Simulation summary

1. Al2CGe (space group P63/mmc): PBEsol elastic stiffness c44 39.23 GPa, Poisson's ratio (Voigt–Reuss–Hill average) 0.252, longitudinal sound velocity v$_l$ (polycrystalline) 7.151 km/s, polycrystalline transverse sound velocity 4.116 km/s, Debye temperature Θ$_D$ from the average sound velocity 577.2 K
2. Na$_2$PtH$_4$ (space group No. 139): PET-OMAD-S (machine-learned potential) average volume per atom 13 Å^3/atom; vs observed: volume 13.49 Å³/atom (diffraction)
3. ilmenite-type sodium niobate (space group No. 148): PET-OMAD-S (machine-learned potential) average volume per atom 13 Å^3/atom; vs observed: volume 12.83 Å³/atom (diffraction)
4. hexagonal titanium diboride, pressurized to 2.5 GPa: MS2 computed band gap E$_g$ 0.0 eV; vs observed: TiB2 (P6/mmm) at ambient pressure: band gap 0 eV (a metal, no gap)
5. elpasolite Cs$_2$NaScF$_6$: PET-OMAD-S (machine-learned potential) average volume per atom 17 Å^3/atom
6. NiMo (space group Pm-3m), on the lattice of WMo: PBE mean density of states in a window of roughly ±0.2 eV centred on E$_F$ 2.017 states/eV per atom, maximum spin magnetic moment on a single atom 0.000 μB, Drude plasma energy ħω_p averaged over directions 5.515 eV, directionally averaged resistivity–mean free path product 5.614 10⁻¹⁶ Ω m²
7. TiTaGe$_2$ (space group No. 47): PBEsol (remark: without LO-TO splitting) highest optical phonon frequency at Γ 226 cm-1
8. RhCuAl (space group No. 216): r2SCAN average volume per atom 15 Å^3/atom
9. Mg$_3$CdSe$_4$ (space group No. 215): PBEsol computed band gap E$_g$ 1.9 eV
10. SnGe (space group F-43m): PBEsol average volume per atom 28 Å^3/atom
11. Ru$_2$RhPt (space group No. 139): PBEsol room-temperature resistivity 8 μΩ-cm
12. gamma-TiAl (space group P4/mmm), at 6 GPa: vdW-DF-cx average volume per atom 15 Å^3/atom